Simulation summary

1. PbCd2ZnSe4 (Cm), -0.8% biaxial strain in the (010) plane: MACE-MPA-0 (machine-learned potential) strain energy per atom 0.667 meV/atom, average in-plane normal stress (+ tensile, − compressive) -0.436 GPa
2. Ta4V5 (P-3m1), on the lattice of Ta4Nb5: DFT (PBEsol) DOS within ~0.2 eV of E_F 1.967 states/eV per atom, largest on-site spin moment 0.283 μB
3. FeIr3 (Pm-3m): HISS (remark: not the ground state; doubtful) DOS within ~0.2 eV of E_F 0.549 states/eV per atom, average v_F 7.028 10⁵ m/s
4. BaAgAl6 (P4/mmm), on the lattice of BaAgZn6: HSE06 hybrid DFT computed VBM–CBM gap 0.00 eV
5. Sn₂CuNi₈Co (P3m1, #156): AM05 (remark: doubtful: it includes the strain energy of another functional's geometry) formation energy per atom -0.03 eV per atom
6. Au₃Cr (P6₃/mmc, #194), parallel spins: DFT (PBEsol) volume 16.5 A^3/atom
7. VCu₂Cl₆ (R3, #146): r²SCAN+D3(BJ) largest on-site spin moment 1.599 μB
8. CdCsSb (P6₃mc, #186): DFT (PBEsol) (remark: without LO-TO splitting) highest-frequency Γ mode without LO–TO splitting 152 cm⁻¹
9. Ga₂SSe₂ (P-3m1, #164): rev-vdW-DF2 volume 21.4 A^3/atom
10. Sr₆N₂BiSb (Fm-3m, #225): HSE06 hybrid DFT computed VBM–CBM gap 0.96 eV
11. ZnPdLa₂Sb₂O₂ (P-4m2, #115): WC DOS within ~0.2 eV of E_F 0.292 states/eV per atom
12. CaCu4In2Sn (R-3m): DFT (PBEsol) frequency of the lowest Γ-point optical mode (negative values denote imaginary frequencies) 39.48 cm⁻¹
13. SnZrS₂Se₂ (Cm, #8), -3% (010) biaxial strain: r²SCANh computed VBM–CBM gap 0.61 eV
14. TaPb₂ScO₆ (P4/mbm, #127): DFT (PBEsol) volume 13.2 A^3/atom
15. Mg₃BN₃ (P4/mmm, #123): PET-MAD-S 1.6 (machine-learned potential) volume 10.7 A^3/atom; vs observed: Mg3BN3 (P63/mmc): volume = 12.46 Å³/atom (diffraction)
16. ordered Sn₀.₂Ge₀.₈Se (C2/m, #12): MACE-MPA-0 (machine-learned potential) formation energy per atom -0.26 eV per atom